- monoclinic Zr$_{2}$P$_{4}$O$_{11}$F$_{6}$ in C2/m, No. 12: r2SCAN+rVV10 compression modulus 29 GPa
- rhombohedral Al$_{2}$(CN$_{2}$)$_{3}$ in R$\bar{3}$c, No. 167: r²SCAN compression modulus 113 GPa
- monoclinic NaCaCrVO$_{4}$ in P2/m, No. 10: r²SCAN compression modulus 144 GPa
- WMo4Fe in P4/mmm: r²SCAN compression modulus 256 GPa
- orthorhombic Al$_{2}$SiO$_{5}$ in Pbam, No. 55: r²SCAN compression modulus 207 GPa; vs expt.: Al2SiO5 (sillimanite, Pnma): bulk modulus 166 GPa
- orthorhombic Be$_{4}$NiO$_{5}$ in Pmn2$_{1}$, No. 31: r2SCAN+U compression modulus 218 GPa
- rhombohedral CaAl$_{2}$Se$_{4}$ in R$\bar{3}$m, No. 166: r²SCAN compression modulus 25 GPa
- szmikite (MnSO$_{4}$·H$_{2}$O): r2SCAN+U compression modulus 47 GPa
- Ni4Pd3Cu in P4mm: r²SCAN compression modulus 190 GPa
- monoclinic Mg$_{7}$Al$_{22}$O$_{40}$ in Cm, No. 8: r²SCAN compression modulus 203 GPa
- cubic Ti$_{4}$CN$_{3}$ in Pm$\bar{3}$m, No. 221: r²SCAN compression modulus 290 GPa
- SrAl2Si2 in P-3m1: r²SCAN compression modulus 64 GPa; vs expt.: bulk modulus 64 GPa (alpha, trigonal CaAl2Si2-type, powder, 300 K, high-pressure synchrotron XRPD)
- orthorhombic Sr$_{2}$MnTc$_{3}$O$_{9}$ in Pnma, No. 62: r2SCAN+U compression modulus 190 GPa
- monoclinic Y$_{3}$Mg$_{2}$NbN$_{6}$ in C2/m, No. 12: r²SCAN compression modulus 177 GPa
- Tm₅ZrMnCo₉Si₂ in P3m1: r²SCAN compression modulus 131 GPa
- rhombohedral Li$_{3}$MnAl$_{3}$O$_{7}$ in R3m, No. 160: r2SCAN+U compression modulus 146 GPa